In$_2$Al$_3$P$_2$As$_3$ (100) (C2, monoclinic) (9.1 Å film) was studied in HISS, where its calculated lowest direct bandgap equals 1.938 eV.
Cd$_5$S$_2$Se$_2$Te (010) (Cm, monoclinic) (6.4 Å film) was studied in DFT-HSE06, where its calculated lowest direct bandgap equals 2.434 eV.
Within DFT-HSE06, GeTe$_2$ (C2/c, monoclinic) is found to have a calculated lowest direct bandgap of 0.829 eV.
Within DFT-HSE06, the (010) surface of BaV2O6 (C2/m) (7.5 Å film) is found to have a calculated lowest direct bandgap of 4.605 eV.
Within DFT-r2SCAN, RbAuSe (100) (Cmcm, orthorhombic) (10.1 Å film) is found to have a calculated lowest direct bandgap of 2.137 eV.
The (11-20) surface of KTlCl2 (R3m) (10.8 Å film) was studied in DFT-r2SCAN, where its calculated lowest direct bandgap equals 4.151 eV.
Within MS-PBEl, the (010) surface of K2HgTe2 (C2/m) (10.6 Å film) is found to have a calculated lowest direct bandgap of 2.049 eV.
Within DFT-HSE06, Al$_4$GaP$_3$As$_2$ (Cm, monoclinic) is found to have a calculated lowest direct bandgap of 1.894 eV.
Within HISS, MgZnSi$_2$O$_6$ (C2/c, monoclinic) is found to have a calculated lowest direct bandgap of 7.204 eV.
Within DFT-r2SCAN, MgCd$_3$ZnTe$_5$ (11$\bar{2}$0) (R3m, rhombohedral) (9.0 Å film) is found to have a calculated lowest direct bandgap of 2.110 eV.
A nanosheet of Al$_2$Se$_5$ (C2/m, monoclinic) (2 layers) was studied in DFT-r2SCAN, where its calculated lowest direct bandgap equals 1.862 eV.
FrKCl$_2$ (11$\bar{2}$0) (R$\bar{3}$m, rhombohedral) (9.3 Å film) was studied in DFT-HSE06, where its calculated lowest direct bandgap equals 5.207 eV.
Cd$_5$STe$_4$ (I$\bar{4}$m2, tetragonal) was studied in DFT-HSE06, where its calculated lowest direct bandgap equals 1.421 eV.
Within DFT-HSE06, HPbOI (010) (Pnma, orthorhombic) (10.4 Å film) is found to have a calculated lowest direct bandgap of 3.770 eV.
In experiments on bulk GeO2 (rutile, P42/mnm), the band gap is 4.68 eV (10 K, optical absorption). GeO$_2$ (100) (Pnma, orthorhombic) (4.8 Å film) was studied in HSE12, where its calculated lowest direct bandgap equals 5.155 eV.
MgBeSe$_2$ (11$\bar{2}$0) (P3m1, trigonal) (11.6 Å film) was studied in DFT (LDA), where its calculated lowest direct bandgap equals 2.785 eV.